Computed values

Within PBEsol, tetragonal RhNiLiSb (P4/nmm) is found to have a mean atomic volume of 14 Å³/atom. Ti3O5 (C2/m) was studied in r2SCAN, where its mean atomic volume equals 11 Å³/atom. Measurements on it find a volume of 10.93 Å³/atom (diffraction). Within PBE0, triclinic Sr2Br3F13 (P-1) is found to have a mean atomic volume of 20 Å³/atom. Within r2SCAN, hexagonal Tc3MoZr2 (P6_3/mmc) is found to have a mean atomic volume of 17 Å³/atom. Within HSE06, monoclinic VRhIn2Zn2O9 (C2/m) is found to have a mean atomic volume of 12 Å³/atom. orthorhombic SnCdAg4 (Amm2) was studied in r2SCAN, where its mean atomic volume equals 19 Å³/atom. orthorhombic LaTl2Br5 (Pnma) was studied in r²SCAN+rVV10, where its mean atomic volume equals 32 Å³/atom. tetragonal AlGaMg3Te4 (I-4m2) was studied in r²SCAN+rVV10, where its mean atomic volume equals 32 Å³/atom. Cs4Mg3Hg3Te8 (I222) was studied in r²SCAN+rVV10, where its mean atomic volume equals 37 Å³/atom. orthorhombic Nb2PbO6 (Pbcn) was studied in r2SCAN, where its mean atomic volume equals 14 Å³/atom. As measured, Nb2PbO6 (R3m) has a volume of 13.62 Å³/atom (diffraction). Within r2SCAN, orthorhombic ZnMgGe2As4 (P222_1) is found to have a mean atomic volume of 24 Å³/atom. orthorhombic K2CaPbC2O6F2 (Pmm2) was studied in rev-vdW-DF2, where its mean atomic volume equals 15 Å³/atom.